Simulation summary

[GGA-PBEsol] CaCSe₃ in R3̄c, rhombohedral: arithmetic mean of the Voigt and Reuss shear moduli = 9.59 GPa, Young's modulus E in the Hill approximation = 26.22 GPa, elastic constant C11 = 57.31 GPa, elastic constant C12 = 32.68 GPa, elastic constant C13 = 28.83 GPa
[GGA-PBEsol] face-centered cubic Pb: arithmetic mean of the Voigt and Reuss shear moduli = 12.13 GPa, Young's modulus E in the Hill approximation = 33.49 GPa, elastic constant C11 = 54.68 GPa, elastic constant C12 = 42.77 GPa, elastic constant C44 = 19.45 GPa, ν (Hill average) = 0.381; vs lab value: shear modulus = 5.4 GPa, Young's modulus = 16 GPa (thin rod), C11 = 49.66 GPa (fcc, single crystal, 296 K), C12 = 41.4 GPa (single crystal, 298 K), C44 = 14.9 GPa (single crystal, 298 K, adiabatic), Poisson's ratio = 0.45 (298 K)
[PET-OMAD-S (machine-learned potential)] NbZr2CN2 in P3m1: arithmetic mean of the Voigt and Reuss shear moduli = 145.8 GPa, Young's modulus E in the Hill approximation = 365.6 GPa, elastic constant C11 = 424.3 GPa, elastic constant C12 = 137.6 GPa, elastic constant C13 = 176.7 GPa, elastic constant C33 = 395.0 GPa
[PET-OMAD-S (machine-learned potential)] InAlN₂ in P3m1, trigonal: arithmetic mean of the Voigt and Reuss shear moduli = 70.64 GPa, Young's modulus E in the Hill approximation = 184.6 GPa, elastic constant C11 = 252.6 GPa, elastic constant C12 = 115.1 GPa, elastic constant C13 = 94.34 GPa, elastic constant C33 = 325.2 GPa
[GGA-PBEsol] rhombohedral GeTe, P = 1 GPa: arithmetic mean of the Voigt and Reuss shear moduli = 37.08 GPa, Young's modulus E in the Hill approximation = 89.16 GPa, elastic constant C11 = 114.8 GPa, elastic constant C12 = 20.77 GPa, elastic constant C13 = 30.76 GPa; vs lab value: GeTe (R3m) at ambient pressure: shear modulus = 23.4 GPa (ultrasonic pulse-echo time of flight), Young's modulus = 50.9 GPa (resonant ultrasound spectroscopy at room temperature)
[PET-OMAD-S (machine-learned potential)] rock-salt ZnO in Fm-3m: arithmetic mean of the Voigt and Reuss shear moduli = 71.32 GPa, Young's modulus E in the Hill approximation = 188.0 GPa, total energy per atom referenced to the wurtzite (B4) structure = 111.2 meV atom⁻¹, ν (Hill average) = 0.318, polycrystalline longitudinal sound velocity = 6.195 km/s, polycrystalline shear wave velocity = 3.202 km/s; vs lab value: ZnO (P63mc): Young's modulus = 119 GPa (ceramic, 298 K, 0.5% porosity), longitudinal speed of sound = 5.96 km/s (Voigt-Reuss-Hill average of measured elastic constants), transverse speed of sound = 2.72 km/s; ZnO (hexagonal, P63mc): shear modulus = 45 GPa (293 K, polycrystal average from single-crystal data); ZnO (wurtzite, P63mc): Poisson's ratio = 0.353 (single crystal, 298 K, Hill average from single-crystal constants, ultrasonic pulse)
[PET-OMAD-S (machine-learned potential)] wurtzite MgSe: arithmetic mean of the Voigt and Reuss shear moduli = 11.25 GPa, Young's modulus E in the Hill approximation = 31.35 GPa, elastic constant C11 = 66.30 GPa, elastic constant C12 = 47.56 GPa, elastic constant C13 = 35.40 GPa, elastic constant C33 = 70.14 GPa
[PET-OMAD-S (machine-learned potential)] Co₄HfZrSi₄ in Cmmm, orthorhombic: arithmetic mean of the Voigt and Reuss shear moduli = 104.8 GPa, Young's modulus E in the Hill approximation = 264.6 GPa, ω_max(Γ) of the simulation cell = 517.1 cm⁻¹, formation energy referenced to the I4/mmm phases of Co₂HfSi₂ and Co₂ZrSi₂ = 0.169 meV atom⁻¹, ν (Hill average) = 0.262, polycrystalline longitudinal sound velocity = 6.433 km/s
[GGA-PBEsol] ScInN2 in R-3m, +1.2% biaxial strain in the (10-10) plane: arithmetic mean of the Voigt and Reuss shear moduli = 102.5 GPa, Young's modulus E in the Hill approximation = 258.8 GPa, elastic strain energy = 4.067 meV atom⁻¹, mean in-plane stress (negative in compression) = 4.545 GPa, ν (Hill average) = 0.262
[SevenNet-l3i5 (machine-learned potential)] TaWMoAl in F4̄3m, cubic: arithmetic mean of the Voigt and Reuss shear moduli = 44.24 GPa, Young's modulus E in the Hill approximation = 125.0 GPa, elastic constant C11 = 261.2 GPa, elastic constant C12 = 225.4 GPa, elastic constant C44 = 79.70 GPa, ν (Hill average) = 0.412
[PET-OMAD-S (machine-learned potential)] SrRu2P2 in I4/mmm: arithmetic mean of the Voigt and Reuss shear moduli = 56.59 GPa, Young's modulus E in the Hill approximation = 139.7 GPa, elastic constant C11 = 239.1 GPa, elastic constant C12 = 89.20 GPa, elastic constant C13 = 48.55 GPa, elastic constant C33 = 78.16 GPa
[EAM (force field)] ZrWAl₆ in P4/mmm, tetragonal (remark: doubtful: it relaxed to a cell whose proportions differ from the given one's by over 8%): arithmetic mean of the Voigt and Reuss shear moduli = 12.90 GPa, Young's modulus E in the Hill approximation = 36.82 GPa, elastic constant C11 = 96.33 GPa, elastic constant C12 = 86.24 GPa, elastic constant C13 = 75.27 GPa, elastic constant C33 = 93.59 GPa
[GGA-PBEsol] BaMg2Bi2 in P-3m1: arithmetic mean of the Voigt and Reuss shear moduli = 22.54 GPa, Young's modulus E in the Hill approximation = 55.78 GPa, elastic constant C11 = 66.64 GPa, elastic constant C12 = 21.00 GPa, elastic constant C13 = 20.95 GPa
[GGA-PBEsol] CdS in Cmc2₁, orthorhombic: arithmetic mean of the Voigt and Reuss shear moduli = 17.10 GPa, Young's modulus E in the Hill approximation = 46.94 GPa, ω_max(Γ) of the simulation cell = 296.6 cm⁻¹, ν (Hill average) = 0.373, polycrystalline longitudinal sound velocity = 4.177 km/s, polycrystalline shear wave velocity = 1.881 km/s; vs lab value: CdS (P63mc): shear modulus = 15 GPa, Young's modulus = 45 GPa, longitudinal speed of sound = 4.25 km/s (single crystal, low temperature, resonant Brillouin scattering); CdS (hexagonal, P63mc): Poisson's ratio = 0.38 (polycrystal, 293 K); CdS (wurtzite, P63mc): transverse speed of sound = 1.84 km/s
[GGA-PBEsol] zinc-blende GaSb in F-43m, +1% biaxial strain in the (110) plane: arithmetic mean of the Voigt and Reuss shear moduli = 30.20 GPa, Young's modulus E in the Hill approximation = 75.02 GPa, elastic strain energy = 1.638 meV atom⁻¹, mean in-plane stress (negative in compression) = 1.051 GPa, ν (Hill average) = 0.242, polycrystalline longitudinal sound velocity = 4.018 km/s; vs lab value: unstrained GaSb (F-43m): shear modulus = 34.2 GPa (isotropic average of measured elastic constants), Poisson's ratio = 0.248 (isotropic average of measured elastic constants), longitudinal speed of sound = 4.3 km/s; unstrained GaSb (cubic, F-43m): Young's modulus = 76 GPa (298 K)
[PET-OMAD-S (machine-learned potential)] Mg₈SnSi₃ in Pm3̄m, cubic: arithmetic mean of the Voigt and Reuss shear moduli = 35.56 GPa, Young's modulus E in the Hill approximation = 86.33 GPa, ω_max(Γ) of the simulation cell = 317.0 cm⁻¹, formation energy referenced to the Fm3̄m phases of Mg₂Si and Mg₂Sn = 13.70 meV atom⁻¹, ν (Hill average) = 0.214, polycrystalline longitudinal sound velocity = 6.269 km/s
[GGA-PBEsol] Li₂IBr in P4/mmm, tetragonal: arithmetic mean of the Voigt and Reuss shear moduli = 16.30 GPa, Young's modulus E in the Hill approximation = 40.21 GPa, ω_max(Γ) of the simulation cell = 272.0 cm⁻¹, ν (Hill average) = 0.233, polycrystalline longitudinal sound velocity = 3.427 km/s, polycrystalline shear wave velocity = 2.022 km/s
[GGA-PBEsol] Sc₄AsP₃ in Pm3̄m, cubic: arithmetic mean of the Voigt and Reuss shear moduli = 64.17 GPa, Young's modulus E in the Hill approximation = 159.0 GPa, ω_max(Γ) of the simulation cell = 311.6 cm⁻¹, formation energy referenced to the Fm3̄m phases of ScAs and ScP = 9.267 meV atom⁻¹, ν (Hill average) = 0.238, polycrystalline longitudinal sound velocity = 6.923 km/s
[GGA-PBEsol] beta-CoAl: arithmetic mean of the Voigt and Reuss shear moduli = 123.3 GPa, Young's modulus E in the Hill approximation = 305.4 GPa, elastic constant C11 = 315.5 GPa, elastic constant C12 = 133.8 GPa, elastic constant C44 = 151.3 GPa, ν (Hill average) = 0.238; vs lab value: Young's modulus = 294 GPa (B2)
[PET-OMat-S (machine-learned potential)] V₃CdN in Pm3̄m, cubic: arithmetic mean of the Voigt and Reuss shear moduli = 50.85 GPa, Young's modulus E in the Hill approximation = 139.4 GPa, elastic constant C11 = 268.1 GPa, elastic constant C12 = 136.4 GPa, elastic constant C44 = 42.75 GPa, ν (Hill average) = 0.371
[SevenNet-l3i5 (machine-learned potential)] Ti₃Ni₂ in P3̄m1, trigonal: arithmetic mean of the Voigt and Reuss shear moduli = 23.95 GPa, Young's modulus E in the Hill approximation = 66.78 GPa, elastic constant C11 = 155.7 GPa, elastic constant C12 = 108.9 GPa, elastic constant C13 = 80.87 GPa, elastic constant C33 = 118.7 GPa
[PET-OMAD-S (machine-learned potential)] PtAl3 in P-6m2: arithmetic mean of the Voigt and Reuss shear moduli = 26.13 GPa, Young's modulus E in the Hill approximation = 72.41 GPa, elastic constant C11 = 119.0 GPa, elastic constant C12 = 92.96 GPa, elastic constant C13 = 81.75 GPa, elastic constant C33 = 223.9 GPa
[GGA-PBEsol] niningerite (MgS), [110]–[001] shear strain: +1.5%: arithmetic mean of the Voigt and Reuss shear moduli = 54.94 GPa, Young's modulus E in the Hill approximation = 133.5 GPa, elastic strain energy = 0.665 meV atom⁻¹, shear stress τ = 0.812 GPa, ν (Hill average) = 0.215
[PET-OMat-S (machine-learned potential)] Ti₂VCN₂ in I4mm, tetragonal: arithmetic mean of the Voigt and Reuss shear moduli = 173.1 GPa, Young's modulus E in the Hill approximation = 427.9 GPa, elastic constant C11 = 490.8 GPa, elastic constant C12 = 178.3 GPa, elastic constant C13 = 145.1 GPa, elastic constant C33 = 509.5 GPa